According to r²SCAN+rVV10, Zr5LiTe4 [I-4] has a computed E_gap of 0.0 eV.
At the PBEsol level, GaBa2SiC6 [P-6m2] (wavelength: 800, thickness: 10) shows a C*ab of 4, a total solar absorptance of a smooth, flat surface of 50 %, a visible light transmission (VLT) at 10 nm film thickness of 39 %, a width of the energy window where the principal components of Re ε differ in sign of 0.00 eV and a difference in %R between polarizations (λ = 800 nm) of 16 points.
According to HSE06, Hg2SnF6 [P-1] has a computed Eg (direct) of 3.81 eV.
According to r2SCAN, Ti8Nd6O25 [P-1] has a heat of formation of -3.5 eV atom⁻¹.
According to r2SCAN, InLi3K2O4 [P-1] has a heat of formation of -1.8 eV atom⁻¹.
At the r²SCAN+D4 level, WSeBr4 [I4] shows a net magnetization of 0.0 Bohr magnetons per atom.
According to PBEsol, from the optical spectrum, Ga3Mg4Sr [P4/mmm] (wavelength: 800, thickness: 10) has an intraband plasma frequency of 4.83 eV.
According to r2SCAN, 1T-rhodium ditelluride has a room-temperature resistivity of 37 μΩ·cm.
At the r2SCAN level, LiAuZn [P3m1] shows a width of the energy window where the principal components of Re ε differ in sign of 0.00 eV, a C*ab of 4, a L* of 85, an a* (+ red, − green) of 2, a b* (yellowness/blueness) of -3 and a lowest plasma energy ħω_p over all polarisations of 6.89 eV.
Measurements on TaSiAs (P4/nmm) find a volume of 16.03 Å³/atom (diffraction). At the r2SCAN level, TaSiAs [P4/nmm] shows an average volume per atom of 16 A^3/atom.
At the anisotropic Eliashberg theory in PBEsol level, GaZr3H [Pm-3m] shows a superconducting critical temperature Tc (anisotropic Migdal–Eliashberg) of 3.2 K.
According to PBEsol, quasi-harmonic to first order, SrPt2Cd4 [P42/mnm] has an average linear thermal expansion coefficient from 300 to 1000 K calculated with PBEsol of 13.9 ppm/K, an average linear thermal expansion coefficient at 300 K (PBEsol) of 13.5 ppm/K, a PBEsol Grüneisen parameter γ at 300 K of 1.72 and a (∂P/∂T)_V at 300 K from PBEsol of 3.29 MPa/K.